Ag3AsO3 (R3c) (+1.5% biaxial strain in the (0001) plane, other dimensions held) was studied in PBEsol, where its conduction-band effective mass equals 1.23 m₀.
Within PBEsol, Ba2AuS2Br (R-3m, No. 166) is found to have a conduction-band effective mass of 0.67 m₀.
LuTaO4 (I41/amd, No. 141) was studied in N12, where its calculated VBM–CBM gap equals 4.62 eV.
MgTi4Co5 (P4/mmm, No. 123) was studied in r2SCAN (remark: doubtful), where its density of electronic states g(E) within roughly 0.2 eV on either side of the Fermi level equals 0.447 states/eV per atom and its largest on-site spin moment equals 1.369 μB.
Within PBEsol, TaAg8 (I4/mmm) is found to have a density of electronic states g(E) within roughly 0.2 eV on either side of the Fermi level of 0.613 states/eV per atom.
Within PBEsol, MgHfNbC (P2/m, No. 10) is found to have a B0 of 111 GPa.
Within EAM (force field), Fe3Pt (P4/mmm, No. 123) is found to have a mean atomic volume of 11.6 Å^3/atom. When Fe3Pt (Pm-3m) is measured, the volume is 14.49 Å³/atom (diffraction).
Within vdW-DF-C09, BaMgTe2 (P4/mmm, No. 123) is found to have a VRH shear modulus G of 20.96 GPa, a Hill-averaged Young's modulus of 53.31 GPa, an elastic tensor component C11 of 64.25 GPa, an elastic tensor component C12 of 37.66 GPa, an elastic tensor component C13 of 13.40 GPa and an elastic tensor component C33 of 92.77 GPa.
Within OFR2, β-Nb2C (at p = 6 GPa) is found to have a calculated VBM–CBM gap of 0.00 eV. In the lab, NbC0.5 (alloy, orthorhombic) at ambient pressure shows a band gap of 0 eV (a metal, no gap).
AlB2-type TaB2 ((10-10)-plane biaxial strain: +1.5%) was studied in MACE-MPA-0 (machine-learned potential), where its strain energy equals 6.669 meV/atom and its average in-plane stress (σxx + σyy)/2 (tensile > 0) equals 7.450 GPa.
Within BEEF-vdW, RhCuAl4 (C2/m, No. 12) is found to have a mean atomic volume of 14.5 Å^3/atom.
BeCu2GeS4 (Aem2) was studied in PBEsol (remark: doubtful: it relaxed to a cell whose proportions differ from the given one's by over 8%), where its absorption edge at α = 10 μm⁻¹ equals 1.653 eV, its reflectivity at 589 nm equals 30.52 %, its n(589 nm) equals 3.164, its extinction coefficient k at 589 nm equals 0.936, its n(193 nm) equals 2.600 and its extinction coefficient k at 193 nm equals 1.710.